crystal; space group; case; method; remark; result; experiment
Ba₆PtAs₂; P-1; Pd replacing Pt, 1 out of 4; r²SCAN; -; "a 4.719 Å; lattice parameter b 9.655 Å; unit-cell edge length c 10.74 Å; average distance from the impurity site to the 6 nearest atoms 3.220 Å; change in average atomic volume 0.248 %"; -
BaSr₄Zn; P4/mmm; (101) face, 11.6-Å-thick slab; HISS; -; calculated band gap 0.0 eV; -
Cu₃AsS₄; Pmn2₁; -; BEEF-vdW; -; "calculated widest DOS gap near the Fermi level EF 1.049 eV; calculated electronic gap between occupied and empty levels 0.030 eV"; band gap = 1.24 eV
Sb2Se5; C2/m; -; GW (G0W0@r2SCAN); -; calculated band gap 1.3 eV; -
RhPtPd₄; -; slab cut parallel to the (001) plane, slab thickness of about 13 Å, indexed in the ordered cell, Pd atoms nearest the surface replaced with Ag; HSE12s; -; calculated band gap 0.0 eV; -
MoIn₂SbO₈; Cmmm; neutral O-site vacancy (next to 2 In and 1 Sb), 24 atoms/cell; LDA; not the ground state; "calculated widest DOS gap near the Fermi level EF 1.153 eV; calculated electronic gap between occupied and empty levels 0.000 eV"; -
Sr₄Zn; I4/m; -; r²SCAN; -; volume per atom 45 Å³/atom; -
La₈Rh₃Co; R-3m; Sr replacing La (next to 3 Rh), 1 out of 16; HSE06; -; electronic density of states near the Fermi level (within about 0.4 eV) 0.759 states/eV per atom; -
Na₂CdGeO₄; I-4; (100) face, 5.1-Å-thick slab; MACE-MPA-0 (machine-learned potential); -; specific surface energy 0.7 J/m^2; -
In5AlN3As3; Cm; Si substituting for As (site 2 of 3), 1 in 9; LDA; -; electronic density of states near the Fermi level (within about 0.4 eV) 0.105 states/eV per atom; -
ReAl₁₂; Im-3; (001) face, 7.5-Å-thick slab; HSE06; doubtful; work function Φ 3.9 eV; -
NbAgGa₂; P4/mmm; Zn replacing Ga, 1 out of 16; PBEsol; -; electronic density of states near the Fermi level (within about 0.4 eV) 0.327 states/eV per atom; -